DD-r²SCANH predicts that a Mg_i^{0} center in Cd4Mg2S5Se (Cm, #8) (supercell size: 36 atoms) (remark: doubtful) has a theoretical widest gap near the Fermi level of 1.820 eV and a net spin moment of the cell of 0.000 μB.

r²SCAN predicts that a Vac_O^{0} center (site 3 of 5) in AgCr2H4O10Sc (P-1, #2) (36-atom simulation cell, with respect to the elemental phases) (remark: doubtful) has a defect formation energy of 2.33 eV.

HSE06 gives N substituting for O (site 1 of 2) in Ba2SrFeO6 (I4/m) (1 in 24) a net spin moment of the cell of 17 μB and a largest spin moment on one atom of 2.703 μB.

MACE-MPA-0 (machine-learned potential) gives a Ge_Bi center in AlBiF6 (R-3, #148) (sublattice concentration 1/4) a substitution energy of 2.06 eV.

SCAN+rVV10 gives a Mn_Fe center in AsFeO4 (C2, #5) (sublattice concentration 1/4) a net spin moment of the cell of 1 μB and a largest spin moment on one atom of 4.059 μB.

PBEsol predicts that Sn substituting for Ta in Ta2O5 (Cmmm) (1 in 8) has a substitution energy of 6.18 eV.

HSE06+D3(BJ) predicts that β-As2Te3 (R-3m, #166) has a theoretical widest gap near the Fermi level of 0.467 eV and a theoretical gap between filled and empty levels of 0.467 eV. Experiment gives As2Te3 (alpha, monoclinic, C2/m) a band gap of 0.46 eV.

optB88-vdW gives Pd2Se2Y7(010) (Imm2, #44) (thickness t = 22.7 Å) (remark: doubtful: it includes the strain energy of another functional's geometry) a surface energy of 1.58 J/m².

TASK predicts that BO2SeY (Cmc21, #36) has a mean electron mass of 1.78 electron masses.

r²SCAN predicts that the (10-10) surface of La3PdSn3Ge2 (P-62m) (13.2 Å film) has a theoretical band gap of 0.00 eV.

rVV10 gives a two-dimensional structure of SSb4Te5 (Cm, #8) (2 monolayers) (remark: doubtful: the gap is so narrow that the bands may be inverted) a hole mass (harmonic mean over directions) of 0.290 m_e.

PBEsol gives Co2In4Sc5(100) (Pbam, #55) (thickness t = 7.5 Å) a density of states within about 0.2 eV of the Fermi level of 0.748 states/eV per atom.

r²SCAN+rVV10 gives Te substituting for Sn in Ca2SnO4 (Pbam) (1 in 8) a theoretical widest gap near the Fermi level of 1.887 eV and a theoretical gap between filled and empty levels of 1.887 eV. Experiment gives undoped Ca2SnO4 (Pbam) a band gap of 5.05 eV.

PBEsol predicts that Ag2Au3In4 (P3m1, #156) has a density of states within about 0.4 eV of the Fermi level of 0.352 states/eV per atom.

PBEsol predicts that HgZn4Se2S2Te (Pm) has a volume of 23.2 Å³ per atom.

r²SCAN gives a neutral Cs vacancy in CsAgF3 (Cmmm) (30-atom cell) a density of states within about 0.4 eV of the Fermi level of 0.244 states/eV per atom.

rVV10 predicts that a two-dimensional structure of CdI2 (P-3m1, #164) (1L) has a theoretical smallest direct gap of 2.470 eV. When CdI2 (P63mc) is measured, the smallest direct gap is 3.8 eV (at an unstated temperature, by optical reflectivity, on a single crystal).

BEEF-vdW predicts that BaIn2Ir(001) (Cmcm, #63) (thickness t = 16.1 Å) (remark: doubtful: it includes the strain energy of another functional's geometry) has a surface energy of 0.70 J/m².

HSE06 gives a Vac_S^{0} center (site 1 of 7) in CdS7SeZn7 (Pm, #6) (supercell size: 32 atoms) a theoretical widest gap near the Fermi level of 2.248 eV and a theoretical gap between filled and empty levels of 2.248 eV.

BEEF-vdW predicts that a two-dimensional structure of Hf2SSe5Ta has a density of states within about 0.4 eV of the Fermi level of 0.353 states/eV per atom.

LDA predicts that P substituting for S (2-fold site) in PdGeS2Se (C2/m) (1 in 12) (remark: doubtful: it includes the strain energy of another functional's geometry) has a substitution energy of 1.74 eV.

PBEsol+DMFT gives a (001) film of Mg2Pd4Sn3 (about 9 Å thick ({0001} on the underlying hexagonal axes), with Si for the outermost Sn) a largest lasting moment of a d shell in the paramagnet of 0.000 μB, a largest instantaneous moment of a d shell of 0.651 μB and a mass enhancement of the quasiparticles of 1.004.

r²SCAN predicts that CuGaMnS3 (P1, #1) has a largest spin moment on one atom of 4.294 μB.

PBEsol gives a neutral Al-on-Mn antisite in MnFe2Al (F-43m) (32-atom cell, from the pure elements) (remark: doubtful) a defect formation energy of -0.13 eV.